Computed values

Q: What does AK13 give for AlKSi in P-6m2?
A: The calculated lowest direct bandgap is 1.098 eV.

Q: What does HISS+SOC give for Hf3Sr2O8 in C2/m?
A: The calculated lowest direct bandgap is 6.974 eV.

Q: What does r²SCAN give for Fe3WSi2 in P4/mmm (+0.75% axial strain in the [100] direction)?
A: The V/N is 11 A^3/atom.

Q: What does GGA-PBEsol give for Cu2ZnCl4 in P-42m?
A: The stiffness matrix element C13 is 26.41 GPa, the stiffness matrix element C33 is 39.85 GPa, the stiffness matrix element C44 is 18.83 GPa, the Poisson's ratio ν_H in the Hill approximation is 0.328, the aggregate compressional wave velocity V_P is 3.440 km/s and the transverse sound velocity v_t of the polycrystalline aggregate is 1.739 km/s.

Q: What does PET-OMat-S (machine-learned potential) give for ZnNiAuHf in F-43m?
A: The V/N is 16 A^3/atom.

Task: estimate the DD-PBE0 result for ordered Ge0.5SiSn0.5PbC2 in P1 (+0.5% axial strain in the [001] direction).
Answer: calculated energy gap 0.9 eV

Task: estimate the HSE result for Au2Pt2Mo in P-3m1 (+2% axial strain in the [1-100] direction).
Answer: calculated energy gap 0.0 eV

Task: estimate the r2SCAN+D3(BJ) result for CaBiO2Cl in P21/m.
Answer: static ε_r 12

Task: estimate the HSE result for LiZnSn in F-43m.
Answer: D(E) averaged from about 0.2 eV below to about 0.2 eV above E_F 0.328 states/eV per atom, mean Fermi velocity ⟨v_F⟩ 12.86 10⁵ m/s, Voigt–Reuss–Hill shear modulus 9.49 GPa, VRH Young's modulus 26.36 GPa, stiffness matrix element C11 49.52 GPa and stiffness matrix element C12 34.27 GPa

Q: What does r2SCAN+SOC give for Rh3Co in Pm-3m?
A: The D(E) averaged from about 0.2 eV below to about 0.2 eV above E_F is 0.966 states/eV per atom, the max. atomic spin moment m_s is 2.254 Bohr magnetons and the maximum magnitude of the site-projected orbital moment is 0.086 Bohr magnetons.

Task: estimate the r²SCAN result for Ga2IrSc in Cmcm (pressure: 1.5 GPa).
Answer: largest Ir–ligand distance in the first coordination shell 2.937 angstrom and relative volume change -1.145 %

Q: What does DFT-LDA give for Sn2Al3RuY3 in P-62m (constrained to the Sc3RuAl3Sn2 lattice)?
A: The D(E) averaged from about 0.2 eV below to about 0.2 eV above E_F is 0.400 states/eV per atom.

Task: estimate the HSE result for Sc3S4 in I4/mmm (-1.6% biaxial strain in the (100) plane).
Answer: calculated energy gap 0.0 eV

Q: What does HSE give for Zr2ScKO6 in Imm2?
A: The ΔE_f is -3.2 eV per atom.

Q: What does rMGGAC give for HInSe2 in R3m?
A: The hole eff. mass (directional harmonic avg.) is 0.865 m_0.

Q: What does r²SCAN give for La2Ca3 in R-3m (pressure: 4 GPa)?
A: The calculated energy gap is 0.0 eV.

Task: estimate the GGA-PBEsol result for B20 PtAl in P213 (-0.8% biaxial strain in the (111) plane).
Answer: V/N 14 A^3/atom

Q: What does HISS give for PbSc3 in Pm-3m?
A: The calculated energy gap is 0.0 eV.

Task: estimate the r²SCAN result for PbBaFr2F6 in R3 (remark: doubtful).
Answer: hole eff. mass (directional harmonic avg.) 1.189 m_0

Task: estimate the DFT-LDA result for TiHfWO6 in P312.
Answer: calculated energy gap 0.0 eV

Q: What does HSE give for ordered Mg0.4Cd0.6S0.6Se0.4 in R3m ((0001) in-plane biaxial strain of +3%, no out-of-plane cell relaxation)?
A: The min. optical phonon freq. at Γ (imag. as negative) is 31.52 1/cm.

Q: What does r2SCAN+SOC give for Zr2InN in P63/mmc (-1% biaxial strain in the (11-20) plane)?
A: The D(E) averaged from about 0.2 eV below to about 0.2 eV above E_F is 0.398 states/eV per atom.

Q: What does PET-OMAD-S+D3(BJ) (machine-learned potential) give for ordered Cd0.5Zn0.5S0.75Te0.25 in R3m?
A: The ΔE_f is -0.6 eV per atom.

Task: estimate the optB88-vdW result for Ni8YLaGe2 in Immm (remark: doubtful: it includes the strain energy of another functional's geometry).
Answer: ΔE_f -0.5 eV per atom

Q: What does PET-OMat-S (machine-learned potential) give for CuPt-ordered Ga2AsSb in R3m?
A: The average κ_L at 300 K is 15.88 W/(m·K), the κ_L (⊥ c, 300 K) is 16.53 W/(m·K), the κ_L along the c axis at 300 K is 14.57 W/(m·K) and the average lattice thermal conductivity of the isotopically pure crystal at 300 K is 16.15 W/(m·K).

Task: estimate the HSE result for Ba2V3O9 in P21 (+2.25% uniaxial strain along [001]).
Answer: max. atomic spin moment m_s 0.782 Bohr magnetons, ΔE vs. the undeformed cell 2.335 meV atom⁻¹ and uniaxial tensile stress (negative in compression) 2.266 GPa

Task: estimate the r²SCAN result for MoSi5Sn6 in P3m1 (remark: doubtful: two programs disagree under PBEsol).
Answer: a 4.251 angstrom

Task: estimate the GGA-PBEsol result for Ca8N4Se in F-43m.
Answer: bulk modulus B 52 GPa

Task: estimate the HSE result for ZrW2MoSi8 in Pmmm.
Answer: ΔE_f -0.4 eV per atom

Q: What does GGA-PBEsol give for SnGeSi8 in Cm?
A: The bulk modulus B is 84 GPa.

Task: estimate the DSH result for O1-nickel(IV) oxide in P-3m1.
Answer: calculated lowest direct bandgap 3.460 eV

Q: What does DFT-LDA give for chalcopyrite magnesium silicon diphosphide?
A: The V/N is 20 A^3/atom.
As measured, it has a volume of 20.65 Å³/atom (diffraction).